Calculated properties

| crystal | symmetry | case | functional | remark | result | experiment |
|---|---|---|---|---|---|---|
| Ca₂BiSbO₆ | R3 | substitutional lead impurity at the bismuth site (Pb(Bi)), 1 in 4 | DD-PBE0 | - | computed widest gap near the Fermi level 2.057 eV; computed gap between filled and empty levels 1.443 eV; net spin moment of the cell 1 μB; largest spin moment on one atom 0.186 μB | - |
| B₄P₂AsSb | Cm | substitutional sulfur impurity at the arsenic site (S(As)), 1 in 4 | r²SCAN | - | computed widest gap near the Fermi level 0.436 eV; computed gap between filled and empty levels 0.000 eV | - |
| Bi2Al4O9 | Pbam | Se substituting for O (site 2 of 4), 1 in 18 | B3LYP | doubtful: this method may have relaxed the cell to another structure than the given one | computed widest gap near the Fermi level 3.895 eV; computed gap between filled and empty levels 3.895 eV | - |
| ordered Zr₀.₂₅Ti₀.₇₅Se₂ | - | neutral zirconium-on-titanium antisite defect (Zr(Ti)) in a sheet, 36-atom cell | HISS | doubtful | computed widest gap near the Fermi level 0.736 eV | - |
| ordered HfS₀.₅Se₁.₂₅Te₀.₂₅ | Pm | - | HSE06+D3(BJ) | doubtful | computed widest gap near the Fermi level 0.432 eV | - |
| MoBr4 | C2/m | Cl substituting for Br (site 1 of 3), 1 in 24 | HSEsol | - | computed widest gap near the Fermi level 0.574 eV; computed gap between filled and empty levels 0.574 eV; net spin moment of the cell 6 μB; largest spin moment on one atom 1.072 μB | - |
| wolframite-type GaTaO₄ | - | substitutional rhodium impurity at the tantalum site (Rh(Ta)), 1 in 4 | HSE06 | - | computed widest gap near the Fermi level 1.832 eV; computed gap between filled and empty levels 1.409 eV; net spin moment of the cell 2 μB; largest spin moment on one atom 0.837 μB | undoped GaTaO4 (P2/c): band gap = 4.61 eV (powder, diffuse reflectance) |
| CdIn4P4S | R3m | - | r²SCAN+D3(BJ)-ATM | - | computed widest gap near the Fermi level 0.960 eV; computed gap between filled and empty levels 0.960 eV | - |
| ordered ZnS₀.₁₂₅Se₀.₈₇₅ | P3m1 | neutral selenium vacancy (V(Se)) (site 1 of 7), 48-atom cell | r²SCAN+D3(BJ)-ATM | - | computed widest gap near the Fermi level 1.801 eV; computed gap between filled and empty levels 1.801 eV | - |
| Ni₃V₂O₈ | Cmce | substitutional niobium impurity at the vanadium site (Nb(V)), 1 in 4 | vdW-DF2 | - | computed widest gap near the Fermi level 0.816 eV; computed gap between filled and empty levels 0.816 eV | undoped Ni3V2O8 (Kagome staircase, commensurate antiferromagnetic state, Cmce): band gap = 2.35 eV (single crystal, 1.6 K, optical absorption) |
| Si6Ge5S | Cm | close pair | r²SCAN | - | computed widest gap near the Fermi level 0.714 eV; computed gap between filled and empty levels 0.000 eV | - |
| KTaO3 | Pm-3m | Cs substituting for K, 25% Cs | HSE06 | - | computed widest gap near the Fermi level 3.417 eV; computed gap between filled and empty levels 3.417 eV | KTaO3 (Pm-3m): band gap = 3.5 eV (n-type) |
| HfMnO₄ | P2/c | substitutional fluorine impurity at the oxygen site (F(O)) (next to 2 Hf and 1 Mn), 1 in 16 | PBEsol | not the ground state; doubtful | computed widest gap near the Fermi level 0.596 eV | - |
| Ga₂Al₃N₂P₃ | P1 | - | HISS | - | computed widest gap near the Fermi level 1.097 eV; computed gap between filled and empty levels 1.097 eV | - |
| Na₃Ba₃SbBi₂ | P31m | substitutional lutetium impurity at the barium site (Lu(Ba)), 1 in 9 | HSE06 | doubtful: the moment doesn't fit the electron count, so bands are partly filled on this k-mesh | computed widest gap near the Fermi level 0.883 eV; computed gap between filled and empty levels 0.000 eV; net spin moment of the cell 0.750 μB; largest spin moment on one atom 0.129 μB | - |
| K₂Li₂RhO₄ | C2/m | - | HSE06 | doubtful | computed widest gap near the Fermi level 1.163 eV | - |
| ZrGeO4 | C2/c | Si substituting for Ge, 1 in 4 | r²SCAN | - | computed widest gap near the Fermi level 4.555 eV; computed gap between filled and empty levels 4.555 eV | - |
| ordered Cd₀.₅Zn₀.₅SiP₂ | I4̄ | substitutional gold impurity at the cadmium site (Au(Cd)), 1 in 5 | HSE06 | - | computed widest gap near the Fermi level 1.247 eV; computed gap between filled and empty levels 0.311 eV; net spin moment of the cell 1 μB; largest spin moment on one atom 0.174 μB | - |
| Sc₃PdAg₃O₈ | C2/m | - | OFR2 | - | computed widest gap near the Fermi level 1.081 eV; computed gap between filled and empty levels 1.081 eV | - |
| GeS₂ | Fdd2 | - | GAM | - | computed widest gap near the Fermi level 2.690 eV; computed gap between filled and empty levels 2.690 eV | GeS2 (phase not stated): band gap = 3.4 eV |
| CaCuW₂O₈ | P1̄ | - | SOGGA | - | computed widest gap near the Fermi level 1.693 eV; computed gap between filled and empty levels 0.140 eV | - |
| Bi₂S₂Se | - | sheet | PBEsol | - | computed widest gap near the Fermi level 1.029 eV; computed gap between filled and empty levels 1.029 eV | - |
| BaPdAsO₅ | C2/c | substitutional carbon impurity at the arsenic site (C(As)), 1 in 4 | HSE06 | doubtful | computed widest gap near the Fermi level 1.441 eV; net spin moment of the cell 1 μB | - |
| Cu2HgSiSe4 | Pmn21 | Ga substituting for Si, 1 in 4 | HSE06 | - | computed widest gap near the Fermi level 1.014 eV; computed gap between filled and empty levels 0.000 eV | - |